Formula; Symmetry; System; Functional; Calculated E_gap [eV]; measured
Co3Fe; C2/c; (001) facet, d_slab = 4.0 Å; LDA; 0.00; -
In2PAs; R-3m; (11-20) surface, 9.8 Å film; LDA; 0.00; -
Al2As6GaIn3; Pm; -; PBE+D3; 0.27; -
HfSSe; P2/m; sheet, 2 layers; PBEsol; 0.41; -
Zn3SeTe2; Imm2; (100) surface, 6.3 Å film; HSE06@PBE; 2.48; -
Al4NSb3; P-43m; -; PBEsol+SOC; 0.00; -
HfTiCo3GeSi3; Pm; -; LDA; 0.00; -
AgAuK2O4; P-1; -; HSE06; 1.66; -
GaIn2N3; Cmc2_1; (100) facet, d_slab = 10.4 Å; HSE06@PBE; 1.28; -
Ge3N8Si2Sn; C2; -; WC; 1.87; -
Pb2SeTe; R-3m; (11-20) facet, d_slab = 4.4 Å; HSE06; 1.86; bulk PbSe0.5Te0.5 (alloy, Fm-3m): band gap = 0.3 eV (300 K, optical gap)
PtS2Se2Sn; P2/m; freestanding sheet, layer count 2; PBE0@PBE; 2.19; -
GaInSeTe; R3m; freestanding sheet, layer count 2; HSE06@PBE; 1.69; -
rubidium hexafluoroarsenate; R-3; (11-20) facet, d_slab = 11.7 Å; HSE03; 7.03; -
CoNi2Si6; Fmmm; -; r2SCAN; 0.00; -
GeO4Si; I4_1md; -; HSE06@PBE; 5.01; -
K3Ni2O4Rb; Amm2; -; r2SCAN; 1.73; -
sphalerite zinc telluride; -; (110) facet, d_slab = 10.7 Å; PW91; 1.77; bulk ZnTe (F-43m): band gap = 2.26 eV
Ru; -; (10-10) film, about 9 Å thick, with Pt for the outermost Ru; LDA; 0.00; -
HZO; I4_1/a; (110) facet, d_slab = 5.4 Å; PBEsol; 2.84; -
beta-tin-type indium antimonide; -; (100) facet, d_slab = 11.6 Å; LDA; 0.00; bulk InSb (F-43m): band gap = 0.16 eV
Sb2Te3; Pnma; sheet, 1 layer; PBE+D3(BJ); 0.76; bulk Sb2Te3 (R-3m): band gap = 0.3 eV (300 K)
hafnium nitride; Immm; -; optB88-vdW; 0.00; HfN (Fm-3m): band gap = 0 eV (a metal, no gap)
Hf2N5TiWZr; Imm2; -; PBEsol; 0.00; -